NiPd (#187) by PBEsol -> compression modulus 206 GPa
Ni₅Ti₂Li₅O₁₂ (#5) by PBE+U -> maximum spin magnetic moment on a single atom 1.760 Bohr magnetons
ordered Ge₀.₂₅Si₀.₇₅ (#25), 2 GPa by PBEsol (remark: doubtful) -> CBM effective mass 0.32 m_e
CdSiN2 (P-6m2) by PBE+D3(BJ) -> V/N 14 Å^3/atom
ZnMg₂S₃ (#164) by B3LYP -> calculated electronic band gap 3.0 eV
ScTlSe2 (R-3m) by PET-OMat-S (machine-learned potential) -> lowest optical phonon frequency at Γ (imaginary shown as negative) 41.97 cm-1
Co₂Ge (#62) by PBEsol -> first-shell Co bond distance (max.) 2.733 Å
ZnNb₃ (#25) by PBEsol -> V/N 17 Å^3/atom
NbInBa₂O₆ (#123) by HSE06@PBE -> calculated minimum vertical band gap 3.428 eV
GaIn₂As₂Sb (#44), ε_biax = -1.5% in the (001) plane by PBE -> unit cell dimension a 4.306 Å, lattice parameter b 4.328 Å, length of lattice vector c 18.88 Å, density 5.391 g/cm^3, mean NN distance 2.628 Å, minimum distance from As to its nearest neighbors 2.551 Å
WNb (#65) by PW91 -> density of states within about 0.2 eV of the Fermi energy 0.597 states/eV per atom, average band velocity magnitude at E_F 7.824 10⁵ m/s
Zn₂Cd₄S₅Te (#156), 2 GPa by r2SCAN+D3(BJ) -> V/N 24 Å^3/atom
GeScInTe₄ (#160) by LDA -> V/N 28 Å^3/atom
PbAl₂BaO₆ (#123) by r2SCAN -> V/N 11 Å^3/atom
Zn₄CuMn₃ (#229) by revPBE -> magnetization M 0.0 μB per atom
diamond (C) by HSEsol -> calculated minimum vertical band gap 6.986 eV; vs measured: smallest direct gap 7.02 eV (diamond, single crystal, 295 K, type IIb, optical)
Nb₃As (#223), [001], [110] shear strain component = +3.38% by r2SCAN (remark: doubtful) -> density of states within about 0.2 eV of the Fermi energy 0.414 states/eV per atom
MoSSe, atomically thin sheet, biaxially strained in plane by +1% by PBE+SOC -> calculated electronic band gap 1.5 eV
Al₂Ga₃N₂Sb₃ (#44) by r2SCAN (remark: doubtful: it includes the strain energy of another functional's geometry) -> ΔE_f -0.2 eV per atom
Sb₂Se₂Te (#166) by PBE+D3(BJ) -> V/N 28 Å^3/atom; vs measured: Sb2Se2Te (R3m): volume 28.79 Å³/atom (diffraction)
In₂NaSr (#225), -2.4% [110] uniaxial strain by r2SCAN -> density of states within about 0.2 eV of the Fermi energy 0.443 states/eV per atom, average band velocity magnitude at E_F 8.686 10⁵ m/s, strain energy 1.913 meV per atom, σ (uniaxial, tension positive) -0.718 GPa
BaCdOTe (Cmcm) by rev-vdW-DF2 -> CBM effective mass 0.15 m_e
Sb₂S₃, atomically thin sheet, biaxially strained in plane by -1% by SCAN -> strain energy 2.468 meV per atom, average in-plane stress (tensile positive) -1.114 N/m
Ca2SbF (P4/mmm) by RPBE -> elastic Debye temperature θ_D 326.5 K
Cs2SiF6 (Fm-3m), at 2.5 GPa by HSE06@PBE -> calculated electronic band gap 9.9 eV
anti-CdCl2-type Cs₂O by HSE06 -> calculated electronic band gap 1.9 eV; vs measured: band gap 2.0 eV (approximate)
FeMnNi2 (P3m1), on the lattice of FePtNi2 by PW91 -> magnetization M 1.8 μB per atom
Sc₅InN₆ (#155) by PBE (remark: without LO-TO splitting) -> highest-frequency Γ mode without LO–TO splitting 613 cm-1
δ′-NbN (P63/mmc), started as P63/mmc by PET-OMat-S (machine-learned potential) -> V/N 11 Å^3/atom; vs measured: volume 10.55 Å³/atom (diffraction)
Pb₂TaCGe₂ (#156), 0.5 GPa by PBE -> calculated electronic band gap 0.0 eV
B₃As₂Sb (#156), -2.4% [0001] uniaxial strain by MACE-MPA-0 (machine-learned potential) -> strain energy 6.198 meV per atom, σ (uniaxial, tension positive) -5.366 GPa
Y2InGaO6 (P-6m2), -1% uniaxial strain along [1-100] by WC -> CBM effective mass 0.37 m_e